compound & space group & case & theory & remark & result & lab value \\
\hline
DyCo2Si2 & I4/mmm, tetragonal & - & DFT-PBEsol & - & cell parameter a 3.828 Å; c-axis length 9.639 Å; ρ 7.915 g/cm^3; average nearest-neighbor distance 2.392 Å; minimum nearest-neighbour distance 2.246 Å & a = 3.885, c = 9.748 Å (diffraction) \\
FeIr$_3$ & P4/mmm, No. 123 & Be$_{\mathrm{Ir}}$ (site 1 of 2), sublattice concentration 1/24 & DFT-PBEsol & - & cell parameter a 3.749 Å; c-axis length 3.762 Å; average distance from the dopant site to its 12 nearest neighbors 2.623 Å; ΔV/V (per-atom volumes) -1.052 % & - \\
Hf5Bi4 & I4/m & - & DFT-r2SCAN & - & cell parameter a 11.06 Å; c-axis length 3.853 Å & - \\
L10 AuCu & P4/mmm, No. 123 & - & DFT-r2SCAN & - & cell parameter a 2.853 Å; c-axis length 3.569 Å & a = 2.8, c = 3.67 Å (X-ray diffraction) \\
Ti4GaGe7 & C2 & Pb substituting for Ge (site 1 of 5), 1 in 28 & DFT-r2SCAN & - & cell parameter a 5.207 Å; b-axis lattice constant 5.207 Å; c-axis length 14.56 Å; average distance from the dopant site to its 12 nearest neighbors 2.946 Å; ΔV/V (per-atom volumes) 1.507 % & - \\
FeCr$_2$Te$_4$ & C2/m, No. 12 & Sb$_{\mathrm{Te}}$ (5-fold site), sublattice concentration 1/16 & DFT-PBEsol & - & cell parameter a 12.83 Å; b-axis lattice constant 3.924 Å; c-axis length 6.690 Å; average distance from the dopant site to its 5 nearest neighbors 2.691 Å; ΔV/V (per-atom volumes) -0.521 % & - \\
Ta$_2$NiAl$_3$ & R-3m, No. 166 & - & DFT-r2SCAN & - & cell parameter a 5.077 Å; c-axis length 11.78 Å; ρ 9.502 g/cm^3; average nearest-neighbor distance 2.594 Å; mean interatomic distance between nickel and its 6 nearest neighbouring atoms 2.450 Å & - \\
Cs$_2$RbAsF$_6$ & Fm-3m, No. 225 & In$_{\mathrm{As}}$, sublattice concentration 1/4 & DFT-r2SCAN & - & cell parameter a 9.440 Å; average distance from the dopant site to its 6 nearest neighbors 2.077 Å; ΔV/V (per-atom volumes) 0.273 % & - \\
Pt$_2$CuAl & P4/mmm, No. 123 & Co$_{\mathrm{Al}}$, sublattice concentration 1/8 & DFT-r2SCAN & - & cell parameter a 3.967 Å; c-axis length 3.491 Å; average distance from the dopant site to its 12 nearest neighbors 2.699 Å; ΔV/V (per-atom volumes) -0.119 % & - \\
GeSi2 & P2/m & B substituting for Si (next to 4 Si), 3.12% B & DFT-r2SCAN & - & cell parameter a 6.702 Å; b-axis lattice constant 3.872 Å; c-axis length 9.494 Å; average distance from the dopant site to its 4 nearest neighbors 2.086 Å; ΔV/V (per-atom volumes) -1.899 % & - \\
Ge$_8$S$_3$SeTe$_4$ & P1, No. 1 & Al$_{\mathrm{Ge}}$ (site 2 of 8), sublattice concentration 1/16 & DFT-PBEsol & - & cell parameter a 3.984 Å; b-axis lattice constant 8.998 Å; c-axis length 10.77 Å; average distance from the dopant site to its 6 nearest neighbors 2.829 Å; ΔV/V (per-atom volumes) -2.400 % & - \\
Pt$_9$AuCu$_2$ & P4/mmm, No. 123 & - & DFT-r2SCAN & - & cell parameter a 3.900 Å; c-axis length 11.74 Å & - \\
FeNiAs & P31m, No. 157 & - & DFT-r2SCAN & not the ground state & cell parameter a 5.974 Å; c-axis length 3.745 Å & - \\
La$_2$CoSi & R3m, No. 160 & - & DFT-r2SCAN & - & cell parameter a 4.084 Å; c-axis length 23.33 Å & - \\
NbMo$_8$ & I4/mmm, No. 139 & - & DFT-r2SCAN & - & cell parameter a 9.501 Å; c-axis length 3.164 Å & - \\
HgZnSeTe & P-4m2, No. 115 & Cu$_{\mathrm{Zn}}$ (next to 4 Te), sublattice concentration 1/8 & DFT-r2SCAN & - & cell parameter a 4.290 Å; c-axis length 12.39 Å; average distance from the dopant site to its 4 nearest neighbors 2.548 Å; ΔV/V (per-atom volumes) -1.002 % & - \\
Mg4FeCu15In4 & R3m & - & DFT-r2SCAN & - & cell parameter a 9.902 Å; c-axis length 12.12 Å & - \\
TaWMo4Al2 & R-3m & - & DFT-r2SCAN & - & cell parameter a 4.456 Å; c-axis length 21.87 Å; ρ 10.63 g/cm^3; average nearest-neighbor distance 2.707 Å; minimum nearest-neighbour distance 2.691 Å & - \\
Rh3CuGa4 & C2/m & Mn substituting for Rh (12-fold site), 1 in 12 & DFT-r2SCAN & - & cell parameter a 5.742 Å; b-axis lattice constant 5.741 Å; c-axis length 7.214 Å; average distance from the dopant site to its 12 nearest neighbors 2.717 Å; ΔV/V (per-atom volumes) 0.254 % & - \\
HfS$_3$ (hafnium trisulfide) & P2$_1$/m, No. 11 & Cd$_{\mathrm{S}}$ (site 3 of 3), sublattice concentration 1/24 & r2SCAN+D3(BJ) & - & cell parameter a 5.097 Å; b-axis lattice constant 3.566 Å; c-axis length 8.952 Å; average distance from the dopant site to its 4 nearest neighbors 2.838 Å; ΔV/V (per-atom volumes) -1.098 % & - \\
RhPd3Te6 & R3 & - & DFT-PBEsol & - & cell parameter a 7.080 Å; c-axis length 16.10 Å & - \\
ordered Ge$_{0.4}$Si$_{0.6}$C & Imm2, No. 44 & - & DFT-r2SCAN & - & cell parameter a 2.907 Å; b-axis lattice constant 2.941 Å; c-axis length 29.35 Å & - \\
alpha-iron disilicide & - & - & DFT-r2SCAN & - & cell parameter a 2.680 Å; c-axis length 5.109 Å & a = 2.684, c = 5.128 Å (tetragonal) \\
PbCd$_5$S$_6$ & Pm, No. 6 & - & DFT-r2SCAN & - & cell parameter a 7.094 Å; b-axis lattice constant 4.203 Å; c-axis length 10.63 Å & - \\
Co4GaAl3 & Pmmm & - & DFT-r2SCAN & - & cell parameter a 2.830 Å; b-axis lattice constant 3.994 Å; c-axis length 7.991 Å; ρ 7.104 g/cm^3; average nearest-neighbor distance 2.443 Å; mean interatomic distance between gallium and its 8 nearest neighbouring atoms 2.449 Å & - \\
AgTe$_3$I & Pmna, No. 53 & - & DFT-r2SCAN & - & cell parameter a 16.46 Å; b-axis lattice constant 4.965 Å; c-axis length 8.893 Å & a = 16.23, b = 4.696, c = 8.805 Å (diffraction, on the paper's own axes) \\
Bi$_2$Sb$_2$STe$_5$ & Cm, No. 8 & I$_{\mathrm{Te}}$ (site 5 of 5), sublattice concentration 1/15 & r2SCAN+D3(BJ) & - & cell parameter a 7.591 Å; b-axis lattice constant 4.277 Å; c-axis length 20.17 Å; average distance from the dopant site to its 3 nearest neighbors 3.207 Å; ΔV/V (per-atom volumes) 1.079 % & - \\
Ir2Si & Pnma & Cu substituting for Si, 1 in 8 & DFT-r2SCAN & - & cell parameter a 5.256 Å; b-axis lattice constant 3.998 Å; c-axis length 7.663 Å; average distance from the dopant site to its 7 nearest neighbors 2.537 Å; ΔV/V (per-atom volumes) -0.206 % & - \\
Ti$_4$MnSe$_8$ & R-3m, No. 166 & Sb$_{\mathrm{Se}}$ (3-fold site), sublattice concentration 1/16 & DFT-PBEsol & - & cell parameter a 7.000 Å; c-axis length 18.79 Å; average distance from the dopant site to its 3 nearest neighbors 2.794 Å; ΔV/V (per-atom volumes) 0.226 % & - \\
Co3NiAs3S5 & R3 & Zn substituting for Co, 1 in 6 & DFT-r2SCAN & - & cell parameter a 7.949 Å; c-axis length 9.757 Å; average distance from the dopant site to its 6 nearest neighbors 2.484 Å; ΔV/V (per-atom volumes) 3.639 % & - \\
PtCu6 & R-3 & - & DFT-r2SCAN & - & cell parameter a 6.808 Å; c-axis length 6.324 Å & - \\
VNiP & P-62m, No. 189 & - & DFT-r2SCAN & - & cell parameter a 5.796 Å; c-axis length 3.544 Å & - \\